[DFT (r2SCAN)] Cr2Ga0.5Al0.5C in P6_3/mmc, hexagonal, random mixed crystal: volume = 12 Å³/atom
[DFT (r2SCAN)] Sn(SeO3)2 in P2_1/c, monoclinic: volume = 15 Å³/atom
[r2SCAN+rVV10] ThTeSeI2 in C2/m, monoclinic: volume = 38 Å³/atom
[r2SCAN+U] ZnVO3 in C2/c, monoclinic: volume = 11 Å³/atom
[r2SCAN+rVV10] AgIn(Te1−xSx)2 (x = 0.25) in I-42d, tetragonal, random mixed crystal: volume = 31 Å³/atom
[DFT (r2SCAN)] ScHf4N5 in I4/m: volume = 12 Å³/atom
[DFT (r2SCAN)] tetragonal MgF2: volume = 11 Å³/atom; vs experiment: volume 10.88 Å³/atom (diffraction)
[r2SCAN+rVV10] Cu2ZnSi0.917Ge0.083Te4 in I-42m, tetragonal, random mixed crystal: volume = 26 Å³/atom
[DFT (r2SCAN)] CaIrO3-type MgGeO3: volume = 9 Å³/atom; vs experiment: MgGeO3 (C2/c): volume 10.88 Å³/atom (293 K, diffraction)
[r2SCAN+rVV10] Sr3Si0.125Ge0.875O in Pnma, random alloy: volume = 25 Å³/atom
[r2SCAN+rVV10] ScAs3S6 in P21/m: volume = 22 Å³/atom
[DFT (r2SCAN)] InxBi1−xN (x = 0.75) in P6_3mc, hexagonal, random mixed crystal (remark: The cell didn't keep the structure that is given, since its atoms moved up to 1.4 Å from their sites, so its values are those of a distorted form): volume = 17 Å³/atom
[r2SCAN+rVV10] Zr3TiTe20 in Amm2, orthorhombic: volume = 34 Å³/atom
[DFT (r2SCAN)] SnxTi1−xO2 (x = 0.238) in P4_2/mnm, tetragonal, random mixed crystal: volume = 11 Å³/atom
[r2SCAN+rVV10] CoGeTe3 in R-3, rhombohedral: volume = 26 Å³/atom
[r2SCAN+U+rVV10] FeInO2Cl2 in Pmm2, orthorhombic: volume = 18 Å³/atom
[DFT (r2SCAN)] CaCo2O4 in Pnma, orthorhombic: volume = 9 Å³/atom
[r2SCAN+rVV10] CdAs2 in I4_122, tetragonal: volume = 25 Å³/atom
[r2SCAN+U] SrxCa1−xV3O7 (x = 0.125) in Pnma, orthorhombic, random mixed crystal: volume = 13 Å³/atom
[r2SCAN+rVV10] InxGa1−xAs (x = 0.378) in F-43m, cubic, random mixed crystal: volume = 25 Å³/atom
[r2SCAN+rVV10] YPuBr5 in P2_1/m, monoclinic: volume = 30 Å³/atom
[r2SCAN+U] LuNixCr1−xO3 (x = 0.5) in Pnma, orthorhombic, random mixed crystal: volume = 10 Å³/atom
[r2SCAN+rVV10] MoO2Cl2 in Pmm2: volume = 24 Å³/atom
[DFT (r2SCAN)] MnGa2S4 in I-4: volume = 22 Å³/atom; vs experiment: MnGa2S4 (C2/c): volume 20.77 Å³/atom (diffraction)